Computed values

HSE gives a barium-on-cesium substitution in CoCs$_2$S$_2$F (P$\bar{3}$m1) (substituted fraction x = 1/8) (remark: doubtful) a computed largest gap near E$_F$ of 1.972 eV.
HSE predicts that a magnesium-on-silicon substitution in SiO$_2$ (silica) (P6$_3$22) (with 8.33% magnesium) has a computed largest gap near E$_F$ of 5.741 eV, a computed E$_{gap}$ (HOMO-LUMO) of 0.755 eV, a net magnetic moment of the simulation cell (spin only) of 2 μ_B and a highest spin moment of any atom of 0.440 μ_B. As measured, undoped SiO2 (phase not stated) has a band gap of 9.0 eV (indirect).
GGA-PBEsol gives a bismuth-on-calcium substitution (site 3 of 3) in Gd$_4$Ca$_3$O$_9$ (R3) (substituted fraction x = 1/6) a computed largest gap near E$_F$ of 1.254 eV and a computed E$_{gap}$ (HOMO-LUMO) of 0.481 eV.
r2SCANh predicts that a gold-on-silicon substitution (site 3 of 3) in HP2-silicon disulfide (substituted fraction x = 1/12) has a computed largest gap near E$_F$ of 2.616 eV, a computed E$_{gap}$ (HOMO-LUMO) of 0.807 eV, a net magnetic moment of the simulation cell (spin only) of 1 μ_B and a highest spin moment of any atom of 0.235 μ_B.
HSE gives Ga$_4$P$_2$AsSb (P222$_1$) a computed largest gap near E$_F$ of 1.327 eV and a computed E$_{gap}$ (HOMO-LUMO) of 1.327 eV.
r²SCAN gives a neutral vacant oxygen site (next to 1 Al and 3 Mg) in AlLuMgO$_4$ (R3m) (28 atoms per supercell) a computed largest gap near E$_F$ of 2.598 eV and a computed E$_{gap}$ (HOMO-LUMO) of 2.598 eV.
HSE gives BaBr$_2$ (barium bromide) (P31m) a computed largest gap near E$_F$ of 4.991 eV and a computed E$_{gap}$ (HOMO-LUMO) of 4.991 eV.
B3PW91 predicts that orthorhombic perovskite lanthanum gallate has a computed largest gap near E$_F$ of 5.715 eV and a computed E$_{gap}$ (HOMO-LUMO) of 5.715 eV. Experimentally, it has a band gap of 4.4 eV (orthorhombic perovskite).
HSE gives 2H-BaNiO3 (P63/mmc) a computed largest gap near E$_F$ of 3.329 eV and a computed E$_{gap}$ (HOMO-LUMO) of 3.329 eV.
HSE gives Cd5Hg2Te7 (Cm) a computed largest gap near E$_F$ of 0.821 eV and a computed E$_{gap}$ (HOMO-LUMO) of 0.821 eV.
GGA-PBEsol gives a neutral barium-on-lanthanum antisite defect in AgLaBaS$_3$ (C2/m) (36 atoms per supercell) a computed largest gap near E$_F$ of 0.965 eV and a computed E$_{gap}$ (HOMO-LUMO) of 0.000 eV.
HSE gives a neutral vacant scandium site in ScSeS (P$\bar{1}$) (36 atoms per supercell) a computed largest gap near E$_F$ of 1.568 eV and a computed E$_{gap}$ (HOMO-LUMO) of 0.000 eV.
HSE predicts that a chlorine-on-selenium substitution in CrCsSe$_2$ (R$\bar{3}$m) (substituted fraction x = 1/14) has a computed largest gap near E$_F$ of 1.103 eV, a computed E$_{gap}$ (HOMO-LUMO) of 0.289 eV, a net magnetic moment of the simulation cell (spin only) of 22 μ_B and a highest spin moment of any atom of 3.457 μ_B.
DD-RSH-CAM predicts that an oxygen-on-nitrogen substitution (site 3 of 6) in Al$_2$ScB$_3$N$_6$ (Cm) (with 8.33% oxygen) has a computed largest gap near E$_F$ of 1.786 eV, a computed E$_{gap}$ (HOMO-LUMO) of 1.776 eV, a net magnetic moment of the simulation cell (spin only) of 1 μ_B and a highest spin moment of any atom of 0.130 μ_B.
r²SCAN gives a neutral nitrogen interstitial in Al$_2$GaN$_3$ (P4/nmm) (48 atoms per supercell) (remark: doubtful) a computed largest gap near E$_F$ of 1.213 eV. Experimentally, Al2GaN3 (alloy, P63mc) has a band gap of 4.87 eV (film, optical transmittance and reflectance).
HSE gives ordered PbS$_{0.6}$Se$_{0.4}$ (C2/m) a computed largest gap near E$_F$ of 0.824 eV and a computed E$_{gap}$ (HOMO-LUMO) of 0.824 eV.
HSE predicts that a neutral vacant arsenic site (site 2 of 3) in Al$_6$GaAs$_7$ (R3) (56 atoms per supercell) has a computed largest gap near E$_F$ of 1.050 eV, a computed E$_{gap}$ (HOMO-LUMO) of 0.316 eV, a net magnetic moment of the simulation cell (spin only) of 1 μ_B and a highest spin moment of any atom of 0.214 μ_B.
HSE predicts that cubic ceria has a computed largest gap near E$_F$ of 3.595 eV and a computed E$_{gap}$ (HOMO-LUMO) of 3.595 eV. Experiment gives CeO2 (Fm-3m) a band gap of 3.19 eV.
r2SCAN+D3(BJ)-ATM gives neutral interstitial oxygen in In$_4$TeSe$_2$S (Pm) (32 atoms per supercell) a computed largest gap near E$_F$ of 0.808 eV and a computed E$_{gap}$ (HOMO-LUMO) of 0.808 eV.
HSE predicts that a lutetium-on-scandium substitution in PdScLiGe (F$\bar{4}$3m) (with 12.5% lutetium) has a computed largest gap near E$_F$ of 0.761 eV and a computed E$_{gap}$ (HOMO-LUMO) of 0.761 eV.
HSE gives a cobalt-on-germanium substitution (6-fold site) in titanite-type CaGe$_2$O$_5$ (C2/c) (substituted fraction x = 1/8) (remark: doubtful: the cells may differ in a second way, such as a distortion that only some of them made, so their differences needn't come from the stated change) a computed largest gap near E$_F$ of 2.411 eV.
HSE predicts that a neutral lanthanum-on-potassium antisite defect (site 2 of 2) in LaK$_2$RbI$_6$ (R3) (30 atoms per supercell) has a computed largest gap near E$_F$ of 3.519 eV and a computed E$_{gap}$ (HOMO-LUMO) of 0.572 eV.
DD-RSH-CAM+SOC predicts that Zn6STe5 (Pm) has a computed largest gap near E$_F$ of 1.760 eV and a computed E$_{gap}$ (HOMO-LUMO) of 1.760 eV.
HSE predicts that a gold-on-tellurium substitution (site 2 of 5) in Ga$_7$Te$_{10}$ (R32) (substituted fraction x = 1/20) has a computed largest gap near E$_F$ of 1.082 eV and a computed E$_{gap}$ (HOMO-LUMO) of 0.000 eV.